rock salt cesium chloride, -2% biaxial strain in the (001) plane
functional: GW (G0W0 from PBE)
calculated minimum direct band gap: 7.676 eV
experiment: unstrained CsCl (CsCl type, Pm-3m): band gap = 8.3 eV (mostly low-temperature values)

M-type LuTaO4 (C2/c)
functional: PBEsol
calculated minimum direct band gap: 4.048 eV

NaSb2NbO6 (P4mm, No. 99), at 2 GPa
functional: HSE06@PBE
calculated minimum direct band gap: 2.279 eV

Ga2Al2P3As (Cm), +0.5% uniaxial strain along [001]
functional: PBE
calculated minimum direct band gap: 1.185 eV

CdMg2O3 (P3m1, No. 156)
functional: PBE0@PBE
calculated minimum direct band gap: 3.112 eV

strontium selenide (Fm-3m, No. 225), +3.6% shear strain between [001] and [110]
functional: HSE06@PBE
calculated minimum direct band gap: 3.570 eV
experiment: unstrained SrSe (NaCl structure, Fm-3m): smallest direct gap = 4.47 eV (2 K, at X)

double perovskite Cs2NaInF6
functional: PBE
calculated minimum direct band gap: 5.379 eV

Na2Li2TeSe (R3m, No. 160)
functional: HSE06@PBE
calculated minimum direct band gap: 2.906 eV

HgZnS2 (P3m1), +1.6% uniaxial strain along [0001], other dimensions held
functional: PBE
calculated minimum direct band gap: 0.294 eV

ZrSi2O6 (C2, No. 5), +2% uniaxial strain along [100], other dimensions held
functional: HSE06@PBE
calculated minimum direct band gap: 7.021 eV

PbMgSSe (Pmm2, No. 25)
functional: LDA
calculated minimum direct band gap: 1.616 eV

CaGaSiH (P3m1, No. 156)
functional: WC
calculated minimum direct band gap: 1.221 eV

LiNa7O4 (C2/m), on the lattice of LiAg7O4
functional: AM05
calculated minimum direct band gap: 0.994 eV

rock salt tin telluride (Fm-3m, No. 225)
functional: LAK
calculated minimum direct band gap: 0.369 eV
experiment: band gap = 0.18 eV (NaCl type, at L)

gamma-gallium selenide (R3m, No. 160), +3% biaxial strain in the (0001) plane
functional: TASK
calculated minimum direct band gap: 1.284 eV
experiment: unstrained GaSe (R3m): band gap = 2.0 eV

PbCl2, sheet
functional: HSE06
calculated minimum direct band gap: 4.734 eV

In3GaTeSe3 (P3m1, No. 156), -2% uniaxial strain along [0001]
functional: HSE06@PBE
calculated minimum direct band gap: 0.788 eV

Sn2HfGeSb4 (Cm, No. 8)
functional: r2SCAN
remark: doubtful: the gap is so narrow that the bands may be crossed or inverted
calculated minimum direct band gap: 0.445 eV

gallium arsenide
functional: GW (G0W0 from PBEsol)
calculated minimum direct band gap: 1.178 eV
experiment: band gap = 1.4 eV (300 K)

K2TaNbO6 (C2, No. 5)
functional: PBEsol
calculated minimum direct band gap: 3.848 eV

ordered In0.5Ga0.5S, two-dimensional (2D) nanosheet
functional: LDA
calculated minimum direct band gap: 2.131 eV

Zr2P2ClBr, two-dimensional (2D) nanosheet, +2% biaxial strain in its plane
functional: PBE
calculated minimum direct band gap: 1.075 eV

rosiaite-type lead metaantimonate
functional: mBJ
calculated minimum direct band gap: 3.559 eV

GeSb2S4 (R3m, No. 160), -2.4% biaxial strain in the (0001) plane
functional: LDA
remark: doubtful: the gap is so narrow that the bands may be crossed or inverted
calculated minimum direct band gap: 0.191 eV